Calculated properties

GW (G0W0 from PBE) gives ordered K0.5Na0.5I (R-3m) (ε_biax = -1.5% in the (0001) plane) a calculated E_g (direct) of 5.932 eV.
HSE predicts that tin platinum sulfide (Sn3PtS8) (C2/m) has a calculated E_g (direct) of 1.810 eV.
HSE06@PBE gives rubidium silver indium bromide (RbAgIn2Br8) (P-1) a calculated E_g (direct) of 1.958 eV.
GW (G0W0 from PBE) gives In2AlP2As (P3m1) a calculated E_g (direct) of 0.889 eV.
PBE0 predicts that Cd2GaTaP4 (Pmm2) has a calculated E_g (direct) of 1.716 eV.
AM05 gives sodium lanthanum titanate (Amm2) (shear strain of +5.4% between the [010] and [001] directions) a calculated E_g (direct) of 2.642 eV.
HSE predicts that BaTiO3 (Amm2) (+1.5% biaxial strain in the (010) plane, other dimensions held) has a calculated E_g (direct) of 3.921 eV. Measurements on unstrained BaTiO3 (tetragonal, P4mm) find a smallest direct gap of 3.13 eV (single crystal, 298 K, from k^2 extrapolation, optical absorption edge).
GGA-PBE predicts that ordered Cd0.375Zn0.625S0.625Se0.375 (Cm) (ε_[010] = +0.8%, uniaxial) has a calculated E_g (direct) of 1.114 eV.
GLLB-SC predicts that ordered SnS1.5Te0.5 (C2) (at 1.5 gigapascals) has a calculated E_g (direct) of 2.285 eV.
GGA-PBE predicts that calcium lead titanium oxide (CaPbTi2O6) (P4/mmm) (lattice parameters set to SrPbTi2O6 values) has a calculated E_g (direct) of 2.043 eV.
GW (G0W0 from PBE) predicts that Sc2O2Se (I4/mmm) has a calculated E_g (direct) of 3.500 eV.
mBJ predicts that YNbO4 (I-4m2) (at 12 GPa) has a calculated E_g (direct) of 3.387 eV. Experiment gives YNbO4 (C2/c) an optical gap of 4.4 eV (at an unstated temperature, from Tauc plots of transmittance, on a single crystal).